Calculated properties

PBEsol predicts that RbGeH3 (P21/m) has a static ε_r of 7.0. r²SCAN predicts that orthorhombic Li₃VS₂Se₂ (#35) has a static ε_r of 4.2. r²SCAN predicts that rhombohedral ordered Mg₀.₂Zn₀.₈S₀.₄Se₀.₆ (#160) has a static ε_r of 8.6. r²SCAN gives monoclinic LiCdAlTe₃ (#8) a static ε_r of 8.9. PBEsol predicts that cubic zirconium dioxide (#225) has a static ε_r of 40.6. When it is measured, the static permittivity is 29.3 (cubic). LDA predicts that trigonal SrNiSeO₆ (#149) (under 2 GPa) (remark: doubtful) has a static ε_r of 10.6. PBEsol gives Sc2ZnSnO6 (R3) (-2% uniaxial strain along [0001]) a static ε_r of 17.4. r2SCAN+D3(BJ) gives cubic Zn₆ZrO₈ (#225) a static ε_r of 24.7. r²SCAN gives rhombohedral ordered NaSn₀.₅Ge₀.₅Cl₃ (#146) a static ε_r of 5.3. r²SCAN predicts that Mg2PN3 (Cmc21) (-1% uniaxial strain along [001]) has a static ε_r of 9.3. r2SCAN+D3(BJ)-ATM predicts that BiOF (P63mc) has a static ε_r of 126.6. PBEsol predicts that GaAlSe3 (Cc) (remark: doubtful) has a static ε_r of 11.0. r²SCAN gives monoclinic In₂AlP₂As (#8) a static ε_r of 12.0. PBEsol gives triclinic CaMgTl₂BrCl₅ (#1) (under 3 GPa) a static ε_r of 13.6. r2SCAN+D3(BJ)-ATM gives alpha-PbO2-type germania a static ε_r of 12.9. Experiment gives GeO2 (P42/mnm) a static permittivity of 14.5 (single crystal, in the basal plane, infrared reflectance). PBEsol predicts that delafossite silver aluminate (#166) has a static ε_r of 10.8. r²SCAN gives BaCdCO3F2 (P63/m) (on the lattice of BaZnCO3F2) a static ε_r of 10.8. r²SCAN gives monoclinic Li₂CdSnSe₂Te₂ (#5) a static ε_r of 9.3. r²SCAN predicts that w-boron nitride (+3.38% shear deformation between [11̄00] and [112̄0]) has a static ε_r of 6.9. Experiment gives unstrained BN (cubic) a static permittivity of 7.1 (polycrystal, 298 K, hot-pressed compact of crystallites, infrared reflectivity oscillator analysis). r²SCAN predicts that CaAuF5 (P-1) has a static ε_r of 6.4. PBEsol gives cubic Cs₂RbIrH₆ (#225) a static ε_r of 9.0. PBEsol predicts that MgCd2ZnTe4 (I-4) (remark: doubtful) has a static ε_r of 10.6. r2SCAN+D3(BJ) gives AuGaS2 (I-42m) a static ε_r of 9.0. PBEsol predicts that In4GaP5 (I-4) (remark: doubtful) has a static ε_r of 14.1.